Computed values

GeSi3O8 [No. 143] | WC | computed band gap: 4.85 eV
Li2ZnOSe [P4/mmm], +2.4% uniaxial strain along [100], other dimensions held | DFT (r2SCAN) | computed band gap: 0.66 eV
Mg2Co3Pd3C2 [No. 115], on the lattice of Mg2Co3Ni3C2 | DFT (PBEsol) | mean distance to the nearest neighbour: 2.003 Å | mean distance from the Pd site to its 2 nearest neighbours: 1.903 Å
VCuI2F [No. 10] | DFT (r2SCAN) | mean distance from the I site to its 4 nearest neighbours: 2.812 Å
Ba2ScTaO6 [No. 123] | DFT (PBE) (remark: doubtful) | mean electron mass: 0.45 m_e
silver sesquioxide [No. 43] | HSE06@PBE | computed smallest direct gap: 1.856 eV
pyrochlore yttrium hafnate, at 8 GPa | SevenNet-0 (machine-learned potential) (remark: without LO-TO splitting) | top optical phonon: 814 cm-1
SrPb3 [No. 221], -1% biaxial strain in the (001) plane | DFT (PBEsol) | mean in-plane stress, positive in tension: -0.585 GPa
ScAlN2 [R-3m], +2% uniaxial strain along [11-20] | DFT (r2SCAN) | lowest optical phonon at the zone centre (negative if imaginary): 204.9 cm⁻¹
wurtzite zinc telluride | DFT (PBEsol) (remark: without LO-TO splitting) | top optical phonon: 184 cm-1; vs experimental value: ZnTe (zinc blende, F-43m): highest zone-centre phonon = 177 cm⁻¹ (single crystal, 300 K, off-resonance Raman)
Li4SnCO6 [No. 5], at 16 GPa | PBE0@PBE | computed band gap: 6.53 eV
iron trichloride [No. 221], at 4 GPa | DFT (PBEsol) | net moment: 0.00 μB/atom
Bi3SbTe6, freestanding sheet, +0.5% uniaxial strain along a shortest lattice vector | DFT (PBEsol) | ionization energy: 5.27 eV
Sb2AlAs3 [P3m1] | RPBE (remark: doubtful: it relaxed to a cell whose proportions differ from the given one's by over 8%) | volume: 38.1 Å³/atom
GaAl5N6 [No. 156] | SevenNet-0 (machine-learned potential) | energy of formation: -1.29 eV/atom
zincblende cadmium(II) telluride [No. 216], -1% uniaxial strain along [001] | Stillinger-Weber (force field) | volume: 34.3 Å³/atom; vs experimental value: unstrained CdTe (F-43m): volume = 34.01 Å³/atom (diffraction)
Mg2Cd2TeSe3 [No. 160] | DFT (PBE) | mean electron mass: 0.11 m_e
Mn2Sb [P-62m] | optB86b-vdW | density of states within about 0.2 eV of the Fermi level: 0.994 states/eV per atom | spin polarisation near the Fermi level: -72.20 % | largest spin moment on one atom: 3.040 μB; vs experimental value: Mn2Sb (P4/nmm): ordered moment = 2.1 μB (for Mn, site I, neutron diffraction)
WMo3S8 [No. 44], +1.2% biaxial strain in the (010) plane | PBE+D3(BJ) | lattice constant a: 3.189 Å | lattice constant b: 24.07 Å | lattice constant c: 5.522 Å | density: 5.706 g/cm³ | mean distance to the nearest neighbour: 2.408 Å | shortest distance from S to its first shell of neighbours: 2.406 Å
NbZn2 [No. 227] | DFT (r2SCAN) (remark: without LO-TO splitting) | top optical phonon: 329 cm-1
NbTiN2 [No. 160] | PET-OMAD-S (machine-learned potential) | bulk modulus: 216 GPa
scheelite-type cerous arsenate, on the lattice of SmAsO4 | DFT (PBEsol) (remark: doubtful) | density of states within about 0.4 eV of the Fermi level: 0.753 states/eV per atom | spin polarisation near the Fermi level: 87.89 %
BaCa2PbO [P4/mmm] | DFT (PBE) (remark: without LO-TO splitting) | top optical phonon: 285 cm-1
NbMoSe3S [No. 156] | rev-vdW-DF2 | elastic constant C33: 53.44 GPa | elastic constant C44: 9.73 GPa